Simulation summary

- PbZn11W12O48 [#5]: r2SCANh calculated band gap with spin-orbit coupling 2.91 eV, density 8.04 g/cm³, energy above competing phases 23 meV/atom
- ordered BeSnAs0.5P1.5 [#5], (10-1) slab: r2SCAN+rVV10 surface energy 1.1 J/m²
- wurtzite-stannite Cu2CdGeS4 [Pmn21]: HSE06 calculated least direct gap 1.71 eV [lab value: band gap 2.05 eV (orthorhombic wurtzite-like, quoted from earlier experiment)]
- SiB3 [Imma], (301) surface: r²SCAN (remark: may be polar) surface energy 2.3 J/m²
- Ba2Ti2O5 [#123], (001) slab: r²SCAN surface energy 1.0 J/m²
- CsCdAuS2 [#67]: r²SCAN density 5.84 g/cm³, energy above competing phases -12 meV/atom, cohesive energy 3.10 eV/atom
- Hg2Sn3Se8 [#12]: HSE06 calculated least direct gap 0.92 eV
- Ag16Zn8MoSi7O32 [#1]: r²SCAN calculated band gap 0.0 eV
- L12 Ni3Sn [Pm-3m]: r²SCAN mean energy of a set of vacancies 1.40 eV
- Dy3Ni2B2N3 [#139]: r²SCAN shear modulus 119 GPa, Young's modulus 297 GPa
- GeTe7Se8O32 [#1]: r2SCANh net moment 0.0 μB per atom
- Mg2BiN [#194], (0001) slab: r²SCAN (remark: on the Mg side of (0001), nearest to Mg) barrier to splitting gaseous H2 in r2SCAN 1.016 eV, transition-state energy for splitting H2 in r2SCAN 1.02 eV
- Cs3AcF6 [P21/c]: r²SCAN electronic permittivity by r2SCAN 2.12
- UHf4C5 [R-3m]: r²SCAN elongation of the equilibrium shape 1.01, flatness of the equilibrium shape 1, mean surface energy of the equilibrium shape 1.709 J/m², formation energy of a 5 nm particle -0.704 eV per atom, sphericity of the equilibrium shape 0.81
- Lu2W3O12 [Pbcn], (100) surface: r²SCAN adsorption energy of H2O on a metal or metalloid ion -1.26 eV, adsorption energy of CO on a metal or metalloid ion -0.49 eV, adsorption energy of CO on a metal or metalloid ion less that of H2O 0.76 eV
- ordered Ge0.25Si0.75 [#115]: r²SCAN density 3.14 g/cm³, energy above competing phases 8 meV/atom, cohesive energy 4.46 eV/atom